First-principles data

## rhombohedral Sb (R-3m)
DFT (PBE) results
mass density: 6.361 g/cm³
mean distance to the closest neighbouring atom: 2.954 Å
unit-cell edge length a: 4.377 Å
lattice parameter c: 11.49 Å
Sb-site bond length averaged over the 3 nearest neighbours: 2.954 Å
expt.: density = 6.62 g/cm³ (A7), a = 4.3, c = 11.24 Å (A7, hexagonal axes)

## trigonal Sn$_2$Si (P3m1)
DFT (r2SCAN) results
mass density: 4.924 g/cm³
mean distance to the closest neighbouring atom: 2.640 Å
unit-cell edge length a: 4.382 Å
lattice parameter c: 10.77 Å
Sn-site bond length averaged over the 4 nearest neighbours: 2.710 Å

## monoclinic MgCdPb$_2$O$_4$ (Pm)
DFT (r2SCAN) results
mass density: 6.971 g/cm³
mean distance to the closest neighbouring atom: 2.083 Å
unit-cell edge length a: 5.261 Å
lattice parameter b: 3.536 Å
lattice parameter c: 7.922 Å
lattice parameter β (conventional cell): 96.00 deg

## HfZrTi2Se8 (Pmm2)
DFT (PBEsol) results
mass density: 5.570 g/cm³
mean distance to the closest neighbouring atom: 2.527 Å
unit-cell edge length a: 3.614 Å
lattice parameter b: 5.200 Å
lattice parameter c: 15.82 Å
Se-site bond length averaged over the 2 nearest neighbours: 2.554 Å

## hexagonal Mn$_5$Ge$_3$ (P6$_3$/mcm)
DFT (PBE) results
mass density: 7.455 g/cm³
mean distance to the closest neighbouring atom: 2.466 Å
unit-cell edge length a: 7.139 Å
lattice parameter c: 4.972 Å
Ge-site bond length averaged over the 11 nearest neighbours: 2.621 Å
expt.: a = 7.184, c = 5.053 Å (hexagonal)

## rhombohedral K$_4$AsF (R$\bar{3}$m)
DFT (PBEsol) results
mass density: 2.322 g/cm³
mean distance to the closest neighbouring atom: 2.878 Å
unit-cell edge length a: 5.734 Å
lattice parameter c: 18.86 Å
d$_{avg}$ (K site to first-shell neighbours): 3.446 Å

## tetragonal Mg$_2$CdZnS$_4$ (P4/mmm)
DFT (r2SCAN) results
mass density: 4.067 g/cm³
mean distance to the closest neighbouring atom: 2.624 Å
unit-cell edge length a: 5.249 Å
lattice parameter c: 5.256 Å
S-site bond length averaged over the 6 nearest neighbours: 2.626 Å

## trigonal WNbS$_2$Se$_2$ (P3m1)
rev-vdW-DF2 results
mass density: 6.950 g/cm³
mean distance to the closest neighbouring atom: 2.490 Å
unit-cell edge length a: 3.309 Å
lattice parameter c: 12.57 Å
Nb-site bond length averaged over the 6 nearest neighbours: 2.526 Å

## tetragonal FeCo$_2$Pd (P4mm)
DFT (PBE) results
mass density: 9.401 g/cm³
mean distance to the closest neighbouring atom: 2.503 Å
unit-cell edge length a: 2.636 Å
lattice parameter c: 7.120 Å
Fe-site bond length averaged over the 13 nearest neighbours: 2.667 Å

## monoclinic Pb$_4$SSe$_2$Te (Pm)
rev-vdW-DF2 results
mass density: 7.834 g/cm³
mean distance to the closest neighbouring atom: 2.986 Å
unit-cell edge length a: 4.431 Å
lattice parameter b: 4.391 Å
lattice parameter c: 12.49 Å
lattice parameter β (conventional cell): 90.24 deg

## tetragonal CrZrCN (P4/mmm)
DFT (PBEsol) results
remark: not the ground state
mass density: 6.500 g/cm³
mean distance to the closest neighbouring atom: 2.150 Å
unit-cell edge length a: 3.171 Å
lattice parameter c: 4.300 Å
Cr-site bond length averaged over the 6 nearest neighbours: 2.211 Å

## fluorite-type PtSn2 (Fm-3m)
DFT (PBE) results
mass density: 10.25 g/cm³
mean distance to the closest neighbouring atom: 2.834 Å
unit-cell edge length a: 6.545 Å
Sn-site bond length averaged over the 4 nearest neighbours: 2.834 Å
expt.: a = 6.42 Å (cF12)

## Sn2Sc2SeTe4 (Cm)
DFT (PBEsol) results
mass density: 5.743 g/cm³
mean distance to the closest neighbouring atom: 2.847 Å
unit-cell edge length a: 13.04 Å
lattice parameter b: 5.958 Å
lattice parameter c: 9.378 Å
lattice parameter β (conventional cell): 133.3 deg

## Pb2Ge2Se2TeS (Pm)
rVV10 results
mass density: 6.355 g/cm³
mean distance to the closest neighbouring atom: 2.744 Å
unit-cell edge length a: 4.717 Å
lattice parameter b: 4.193 Å
lattice parameter c: 11.59 Å
lattice parameter β (conventional cell): 90.26 deg

## CsMgCl3 (P63/mmc)
DFT (PBEsol) results
mass density: 3.184 g/cm³
mean distance to the closest neighbouring atom: 2.712 Å
unit-cell edge length a: 7.189 Å
lattice parameter c: 6.142 Å
Mg-site bond length averaged over the 6 nearest neighbours: 2.491 Å
expt.: density = 3.09 g/cm³ (hexagonal, CsNiCl3 type, single crystal, X-ray density), a = 7.269, c = 6.187 Å

## tetragonal ZnPbS$_2$ (P4/mmm)
DFT (PBE) results
mass density: 6.251 g/cm³
mean distance to the closest neighbouring atom: 2.803 Å
unit-cell edge length a: 3.994 Å
lattice parameter c: 5.607 Å
Zn-site bond length averaged over the 6 nearest neighbours: 2.817 Å

## tetragonal CdTe (cadmium telluride) (I4/mmm)
DFT (r2SCAN) results
mass density: 7.074 g/cm³
mean distance to the closest neighbouring atom: 3.040 Å
unit-cell edge length a: 4.299 Å
lattice parameter c: 6.097 Å
shortest interatomic distance involving Cd: 3.040 Å
expt.: CdTe (F-43m): density = 5.849 g/cm³

## tetragonal La$_3$ScIn$_4$ (I4mm)
DFT (PBEsol) results
mass density: 6.955 g/cm³
mean distance to the closest neighbouring atom: 3.166 Å
unit-cell edge length a: 7.064 Å
lattice parameter c: 8.814 Å
Sc-site bond length averaged over the 13 nearest neighbours: 3.435 Å

## Pb2Al (I4/mmm)
DFT (PBE) results
mass density: 8.836 g/cm³
mean distance to the closest neighbouring atom: 3.144 Å
unit-cell edge length a: 3.613 Å
lattice parameter c: 12.71 Å
Pb-site bond length averaged over the 12 nearest neighbours: 3.485 Å

## tetragonal Sr$_2$AlNbO$_6$ (strontium aluminum niobate) (P4/mmm)
DFT (r2SCAN) results
mass density: 5.392 g/cm³
mean distance to the closest neighbouring atom: 2.084 Å
unit-cell edge length a: 3.932 Å
lattice parameter c: 7.792 Å
Nb-site bond length averaged over the 6 nearest neighbours: 1.962 Å

## B2 MgEr
DFT (PBEsol) results
mass density: 5.829 g/cm³
mean distance to the closest neighbouring atom: 3.285 Å
unit-cell edge length a: 3.793 Å
Er-site bond length averaged over the 8 nearest neighbours: 3.285 Å
expt.: a = 3.756 Å (CsCl type)

## tetragonal Cu$_2$GaInSe$_4$ (I$\bar{4}$)
DFT (PBEsol) results
mass density: 5.709 g/cm³
mean distance to the closest neighbouring atom: 2.423 Å
unit-cell edge length a: 5.667 Å
lattice parameter c: 11.37 Å
In-site bond length averaged over the 4 nearest neighbours: 2.607 Å

## rhombohedral VMoC$_2$ (R$\bar{3}$m)
DFT (PBEsol) results
mass density: 7.494 g/cm³
mean distance to the closest neighbouring atom: 2.098 Å
unit-cell edge length a: 2.991 Å
lattice parameter c: 14.66 Å
V-site bond length averaged over the 6 nearest neighbours: 2.079 Å

## hexagonal BN (boron nitride) (P$\bar{6}$m2)
DFT (PBEsol) results
mass density: 3.555 g/cm³
mean distance to the closest neighbouring atom: 1.801 Å
unit-cell edge length a: 2.456 Å
lattice parameter c: 2.219 Å
shortest interatomic distance involving B: 1.801 Å
expt.: BN (zincblende, F-43m): density = 3.45 g/cm³ (experimental, not X-ray)

## trigonal NiPtAsI (P3m1)
DFT (PBE) results
mass density: 9.364 g/cm³
mean distance to the closest neighbouring atom: 2.579 Å
unit-cell edge length a: 3.815 Å
Ni-site bond length averaged over the 7 nearest neighbours: 2.618 Å

## hexagonal LaIr$_3$GeSi (P6$_3$/mmc)
DFT (PBEsol) results
mass density: 13.29 g/cm³
mean distance to the closest neighbouring atom: 2.604 Å
unit-cell edge length a: 5.599 Å
lattice parameter c: 7.515 Å

## ZrSSe (P3m1)
PBE+D3(BJ) results
mass density: 4.850 g/cm³
mean distance to the closest neighbouring atom: 2.598 Å
unit-cell edge length a: 3.685 Å
lattice parameter c: 5.886 Å
Zr-site bond length averaged over the 6 nearest neighbours: 2.622 Å

## monoclinic ordered Mg$_{0.75}$Zn$_{0.25}$S (C2/m)
DFT (PBEsol) results
mass density: 3.256 g/cm³
mean distance to the closest neighbouring atom: 2.552 Å
unit-cell edge length a: 12.05 Å
lattice parameter b: 3.636 Å
lattice parameter c: 6.300 Å
lattice parameter β (conventional cell): 99.92 deg

## trigonal AlBiO$_4$ (P3$_1$21)
DFT (PBEsol) results
mass density: 5.416 g/cm³
mean distance to the closest neighbouring atom: 1.808 Å
unit-cell edge length a: 5.129 Å
lattice parameter c: 12.11 Å
shortest interatomic distance involving Bi: 1.997 Å

## trigonal TiNb$_2$N$_3$ (P$\bar{3}$m1)
DFT (r2SCAN) results
mass density: 7.386 g/cm³
mean distance to the closest neighbouring atom: 2.165 Å
unit-cell edge length a: 3.054 Å
lattice parameter c: 7.672 Å
Ti-site bond length averaged over the 6 nearest neighbours: 2.123 Å

## monoclinic Bi$_4$GaAlSb$_6$ (Pm)
DFT (r2SCAN) results
mass density: 7.126 g/cm³
mean distance to the closest neighbouring atom: 2.837 Å
unit-cell edge length a: 7.686 Å
lattice parameter b: 4.349 Å
lattice parameter c: 11.90 Å
lattice parameter β (conventional cell): 103.1 deg

## orthorhombic GeHfO$_3$ (Amm2)
DFT (PBE) results
mass density: 7.030 g/cm³
mean distance to the closest neighbouring atom: 1.964 Å
unit-cell edge length a: 4.034 Å
lattice parameter b: 5.781 Å
lattice parameter c: 6.059 Å
Hf-site bond length averaged over the 4 nearest neighbours: 2.030 Å